Simulation summary

- V4W (R-3m), at 4.5 GPa: r²SCAN a-axis length 4.250 Å, c 13.00 Å, ρ_calc 9.498 g/cm3, avg. NN distance rNN 2.573 Å, minimum distance from V to its nearest neighbors 2.567 Å, maximum first-shell bond length around vanadium 3.023 Å
- NaBaTiBiO6 (F-43m), -1% biaxial strain in the (001) plane: BLYP (remark: doubtful) CBM effective mass 0.35 m₀
- monoclinic Na4NiO4 (C2/m, No. 12): SCAN+rVV10 near-Fermi-level density of states (DOS, window half-width ≈ 0.2 eV) 0.296 states/eV per atom, DOS spin polarization near EF -98.12 %, highest spin moment of any atom 0.943 Bohr magnetons
- rhombohedral LaCoH6 (R-3m, No. 166): PBEsol+SOC CBM effective mass 0.71 m₀
- orthorhombic Mg4SSe3 (Amm2, No. 38), (001)-plane biaxial strain: +2.4%: mTASK CBM effective mass 0.37 m₀
- tetragonal Zr6CuAuAl4 (I4/mmm, No. 139): r²SCAN ρ_calc 6.720 g/cm3, avg. NN distance rNN 2.951 Å, a-axis length 4.305 Å, c 24.42 Å, mean radius of the first coordination shell around the zirconium site 3.101 Å
- Rb2O8IBr (I-4m2), on the lattice of Cs2O8IBr: DD-r²SCANH theoretical lowest direct bandgap 7.426 eV
- β-InSe (P63/mmc), at 0.5 GPa: GW (G₀W₀@r²SCAN) theoretical VBM–CBM gap 1.45 eV; vs lab value: InSe (P63/mmc) at ambient pressure: band gap 1.34 eV (12 K, photoluminescence)
- cubic MoNi3 (Pm-3n, No. 223): PET-OMat-S (machine-learned potential) ΔE relative to Pmmn 93.05 meV per atom
- orthorhombic V2O5 (Pbam, No. 55), [010]–[001] shear strain: +3%: HSE theoretical VBM–CBM gap 2.50 eV; vs lab value: unstrained V2O5 (Pmmn): band gap 2.2 eV
- tetragonal Ba2LiAg3Sn4 (P-4m2, No. 115): SCAN formation energy -0.48 eV atom⁻¹
- Nb3Cr2Mo4 (P-3m1): GGA-PBEsol lowest zone-center optical phonon frequency (negative if imaginary) 130.9 cm⁻¹
- IrF4 (Fdd2): r²SCAN maximum first-shell bond length around iridium 2.020 Å
- orthorhombic Y4Sb3S (Pmm2, No. 25), (100)-plane biaxial strain: +1.5%: GGA-PBEsol volume per atom 28.0 A^3/atom
- monoclinic TiSi2O6 (C2, No. 5), [010] axis strained uniaxially by +2.4%: LDA (remark: doubtful) hole conductivity effective mass (directional harmonic mean) 3.712 m₀
- monoclinic Ca4MgCdP2As2 (Cm, No. 8), (001)-plane biaxial strain: -0.5%: HSE theoretical lowest direct bandgap 2.086 eV, energy relative to the unstrained structure 0.479 meV per atom, avg. in-plane stress (+ = tension) -0.548 GPa